Task: estimate the r2SCAN+rVV10 result for Sb₂STe₂ [No. 10] (+2% uniaxial strain along [010]).
Answer: median energy of the optical transitions 1.810 eV, energy relative to the unstrained cell 2.214 meV/atom and uniaxial stress, positive in tension 1.178 GPa

Q: What does r2SCAN+D3(BJ) give for In2TeSe [P-3m1]?
A: The formation energy is -0.54 eV per atom.

Q: What does DFT-r2SCAN give for Cd₂SeTe [No. 115] (+3% uniaxial strain along [100], other dimensions held)?
A: The mean distance to the nearest neighbour is 2.743 Å, the shortest distance from Te to its first shell of neighbours is 2.836 Å and the longest distance from Te to its first shell of neighbours is 2.847 Å.

Task: estimate the Hartree-Fock result for SrGe₂Br₆ [No. 12].
Answer: onset of strong absorption (10 per μm) 9.387 eV, reflectance at 589 nm 7.568 %, refractive index at 589 nm 1.759, extinction coefficient at 589 nm 0.000, refractive index at 193 nm 1.934 and extinction coefficient at 193 nm 0.000

When unstrained CdSnO3 (ilmenite, R-3) is measured, a = 5.453, c = 14.96 Å (298 K). When unstrained CdSnO3 (perovskite type, Pnma) is measured, the density is 7.615 g/cm³ (X-ray cell volume).
Q: What does DFT-HSE06 give for ilmenite cadmium metastannate (-2.4% uniaxial strain along [1-100])?
A: The lattice constant c is 15.19 Å, the density is 7.184 g/cm³, the mean distance to the nearest neighbour is 2.073 Å, the shortest distance from Cd to its first shell of neighbours is 2.209 Å, the longest distance from Cd to its first shell of neighbours is 2.510 Å and the mean transverse strain is 0.905 %.

Task: estimate the DFT-r2SCAN result for TaCo₂ [No. 227].
Answer: density of states within about 0.2 eV of the Fermi level 0.784 states/eV per atom, spin polarisation near the Fermi level 23.39 % and largest spin moment on one atom 1.460 μB

Task: estimate the PET-OMAD-S (machine-learned potential) result for Pb3HgS4 [P-43m] (remark: without LO-TO splitting).
Answer: highest zone-center phonon frequency 258 cm⁻¹

Q: What does M08-SO give for InGaPAs [Pmm2] (-1.6% biaxial strain in the (001) plane)?
A: The theoretical band gap is 2.79 eV.

Task: estimate the r2SCAN+rVV10 result for Hf₅MoCo₄ [No. 123].
Answer: net magnetic moment 0.33 μB per atom

Task: estimate the AM05 result for Zr₃RuZn₂ [No. 123] (remark: doubtful: the average over energy may be far from the value at the Fermi level itself, and can even change the other way).
Answer: density of states within about 0.4 eV of the Fermi level 0.552 states/eV per atom

Task: estimate the MACE-MPA-0 (machine-learned potential) result for Y₄BiSbS₄ [No. 123] (remark: without LO-TO splitting).
Answer: highest zone-center phonon frequency 311 cm⁻¹

Q: What does DFT-r2SCAN give for CsSc₅S₈ [No. 12]?
A: The density is 3.142 g/cm³, the mean distance to the nearest neighbour is 2.611 Å, the lattice constant a is 19.17 Å, the lattice constant b is 3.747 Å, the lattice constant c is 9.330 Å and the β of the conventional cell is 104.4 °.

Q: What does SevenNet-l3i5 (machine-learned potential) give for WTi₂Se₆ [No. 187] (remark: doubtful: it includes the strain energy of another functional's geometry)?
A: The formation energy is -0.88 eV per atom.

Task: estimate the rigid-ion Morse (force field) result for ZnSiO3 [R3c].
Answer: shear modulus (Hill average) 74.88 GPa, Young's modulus (Hill average) 198.5 GPa, elastic constant C11 406.4 GPa, elastic constant C12 166.6 GPa, elastic constant C13 73.19 GPa and elastic constant C33 309.0 GPa

Q: What does DFT-HSE06 give for AgZnGaS₃ [No. 8] (+2% biaxial strain in the (001) plane)?
A: The mean electron effective mass is 0.20 electron masses.

Q: What does DFT-HSE06 give for Fe₃Co₄Ga₂ [No. 164]?
A: The formation energy is -0.34 eV per atom.

Task: estimate the DFT-PBEsol result for Lu₂ScO₂ [No. 139].
Answer: volume 21.1 Å³ per atom

Q: What does AM05 give for a freestanding sheet of HfZrTaS₆ (-1.2% biaxial strain in its plane) (remark: doubtful)?
A: The work function is 5.34 eV.

Q: What does DFT-PBEsol give for Mn6ZnSn [Pm] (at 2 GPa)?
A: The longest distance from Zn to its first shell of neighbours is 2.708 Å and the change in volume is -1.439 %.

As measured, unstrained Pd2In3 (P-3m1) has a = 4.537, c = 5.508 Å.
Q: What does DFT-r2SCAN give for Pd₂In₃ [No. 164] (-1.2% biaxial strain in the (0001) plane)?
A: The lattice constant a is 4.506 Å, the lattice constant c is 5.615 Å, the density is 9.375 g/cm³, the mean distance to the nearest neighbour is 2.750 Å, the shortest distance from Pd to its first shell of neighbours is 2.737 Å and the longest distance from Pd to its first shell of neighbours is 3.109 Å.

Q: What does DFT-HSE06 give for Na2Mn3Cl8 [R-3m] (spins up-up-down)?
A: The theoretical band gap is 4.95 eV.

Task: estimate the mBEEF result for W2VS3Se3 [Cm] (+3% biaxial strain in the (100) plane, other dimensions held).
Answer: density of states within about 0.2 eV of the Fermi level 0.343 states/eV per atom

Q: What does PBEsol+D3(BJ)+SOC give for CeN [Fm-3m] (+1% biaxial strain in the (111) plane)?
A: The density of states within about 0.2 eV of the Fermi level is 1.685 states/eV per atom and the mean Fermi velocity is 1.685 10⁵ m/s.

Task: estimate the DFT-PBEsol result for Mg₆Te₅Se [No. 12] (remark: doubtful).
Answer: hole mass (harmonic mean over directions) 0.554 m_e